Simulation summary

* tetragonal Sc6AlB2Sb (P4/mmm): PET-OMAD-S (machine-learned potential) elastic stiffness coefficient c44 58.27 GPa
* trigonal Hg6Se5Te (P3m1), on the lattice of Cd6Se5Te: DFT-PBE elastic stiffness coefficient c44 10.43 GPa, VRH Poisson's ratio 0.380, polycrystalline longitudinal sound velocity 2.846 km s⁻¹, aggregate shear-wave velocity V_S 1.253 km s⁻¹, Θ_D (elastic) 134.4 K
* SiGe (P-6m2): PET-OMAD-S (machine-learned potential) elastic stiffness coefficient c44 40.02 GPa, VRH Poisson's ratio 0.245, empirically estimated Vickers hardness 6.986 GPa, polycrystalline longitudinal sound velocity 5.896 km s⁻¹, aggregate shear-wave velocity V_S 3.426 km s⁻¹, Θ_D (elastic) 408.8 K
* tetragonal SnSi3 (P-4m2), on the lattice of GeSi3: PET-OMAD-S (machine-learned potential) elastic stiffness coefficient c44 26.03 GPa
* bcc Mo: DFT (r2SCAN) elastic stiffness coefficient c44 102.6 GPa [experimental value: C44 = 110 GPa (bcc, single crystal, 298 K)]
* hexagonal TiTa2CN2 (P-6m2): PET-OMat-S (machine-learned potential) elastic stiffness coefficient c44 133.1 GPa, VRH Poisson's ratio 0.246, polycrystalline longitudinal sound velocity 6.680 km s⁻¹, aggregate shear-wave velocity V_S 3.877 km s⁻¹, Θ_D (elastic) 579.5 K
* rhombohedral Cd3Hg2S4Se (R3m): PET-OMat-S (machine-learned potential) elastic stiffness coefficient c44 14.30 GPa, VRH Poisson's ratio 0.350, polycrystalline longitudinal sound velocity 3.514 km s⁻¹, aggregate shear-wave velocity V_S 1.689 km s⁻¹, Θ_D (elastic) 187.9 K
* alpha-cristobalite GeO2 (P41212): CHGNet 0.3.0 (machine-learned potential) elastic stiffness coefficient c44 32.82 GPa, VRH Poisson's ratio 0.111, polycrystalline longitudinal sound velocity 3.506 km s⁻¹, aggregate shear-wave velocity V_S 2.318 km s⁻¹, Θ_D (elastic) 305.0 K [experimental value: GeO2 (amorphous, vitreous): Poisson's ratio = 0.19 (77 K); GeO2 (rutile, P42/mnm): longitudinal speed of sound = 8.56 km/s (298 K), transverse speed of sound = 4.9 km/s (298 K), Debye temperature = 773.3 K (293 K, from elastic constants, Hill average of single-crystal elastic constants, ultrasonic pulse)]
* tetragonal Sn2PbSi (P-4m2): PET-MAD-S 1.6 (machine-learned potential) elastic stiffness coefficient c44 25.84 GPa, VRH Poisson's ratio 0.308, polycrystalline longitudinal sound velocity 3.420 km s⁻¹, aggregate shear-wave velocity V_S 1.803 km s⁻¹, Θ_D (elastic) 187.9 K
* SrAl2SnO6 (P-3m1): MACE-MPA-0 (machine-learned potential) elastic stiffness coefficient c44 89.06 GPa
* hexagonal Ta3CrC2 (P63/mmc): MACE-MPA-0 (machine-learned potential) elastic stiffness coefficient c44 100.2 GPa, VRH Poisson's ratio 0.316, polycrystalline longitudinal sound velocity 5.253 km s⁻¹, aggregate shear-wave velocity V_S 2.722 km s⁻¹, Θ_D (elastic) 385.7 K
* tetragonal TaSbS8 (P422): PET-OMat-S (machine-learned potential) elastic stiffness coefficient c44 17.45 GPa
* rhombohedral TaSnSi8C10 (R3m): PET-MAD-S 1.6 (machine-learned potential) elastic stiffness coefficient c44 114.0 GPa
* tetragonal YGe2NbO8 (I-4): MACE-MPA-0 (machine-learned potential) elastic stiffness coefficient c44 52.35 GPa, VRH Poisson's ratio 0.332, polycrystalline longitudinal sound velocity 6.972 km s⁻¹, aggregate shear-wave velocity V_S 3.499 km s⁻¹, Θ_D (elastic) 524.9 K
* MoCo2Al (P4/mmm), on the lattice of TiCo2Al: DFT-PBEsol elastic stiffness coefficient c44 113.0 GPa, largest local spin magnetic moment μ_spin 1.115 Bohr magnetons
* YPb3 (Pm-3m): DFT-PBE elastic stiffness coefficient c44 18.26 GPa, VRH Poisson's ratio 0.407, polycrystalline longitudinal sound velocity 2.483 km s⁻¹, aggregate shear-wave velocity V_S 0.984 km s⁻¹, Θ_D (elastic) 107.6 K
* trigonal Ta2V3CN4 (P3m1): MACE-MPA-0 (machine-learned potential) elastic stiffness coefficient c44 40.49 GPa, VRH Poisson's ratio 0.353, polycrystalline longitudinal sound velocity 6.250 km s⁻¹, aggregate shear-wave velocity V_S 2.975 km s⁻¹, Θ_D (elastic) 465.3 K
* cubic Pd (Fm-3m): DFT-PBE elastic stiffness coefficient c44 62.65 GPa [experimental value: C44 = 71.7 GPa (at room temperature, on a single crystal)]
* cubic Al4SbAs3 (P-43m): PBE+D3 elastic stiffness coefficient c44 48.85 GPa, VRH Poisson's ratio 0.253, empirically estimated Vickers hardness 5.738 GPa, polycrystalline longitudinal sound velocity 5.501 km s⁻¹, aggregate shear-wave velocity V_S 3.162 km s⁻¹, Θ_D (elastic) 358.4 K
* rhombohedral In2Ga2AlSb5 (R3m): DFT-PBE elastic stiffness coefficient c44 21.15 GPa, VRH Poisson's ratio 0.264, empirically estimated Vickers hardness 3.501 GPa, polycrystalline longitudinal sound velocity 3.761 km s⁻¹, aggregate shear-wave velocity V_S 2.129 km s⁻¹, Θ_D (elastic) 220.6 K
* tetragonal Al2AsSb (P4/mmm), on the lattice of Al2PSb: PET-MAD-S 1.6 (machine-learned potential) elastic stiffness coefficient c44 25.06 GPa, VRH Poisson's ratio 0.309, polycrystalline longitudinal sound velocity 5.225 km s⁻¹, aggregate shear-wave velocity V_S 2.748 km s⁻¹, Θ_D (elastic) 336.8 K
* trigonal LuInGa2O6 (P-3m1): SevenNet-l3i5 (machine-learned potential) elastic stiffness coefficient c44 94.55 GPa
* hexagonal BP (P63/mmc): r²SCAN+rVV10 elastic stiffness coefficient c44 7.09 GPa, VRH Poisson's ratio 0.224 [experimental value: BP (F-43m): Poisson's ratio = 0.19]
* tetragonal TiSiO4 (I-4): MACE-MPA-0+D3(BJ) (machine-learned potential) elastic stiffness coefficient c44 3.78 GPa, VRH Poisson's ratio 0.206, polycrystalline longitudinal sound velocity 3.640 km s⁻¹, aggregate shear-wave velocity V_S 2.215 km s⁻¹, Θ_D (elastic) 278.8 K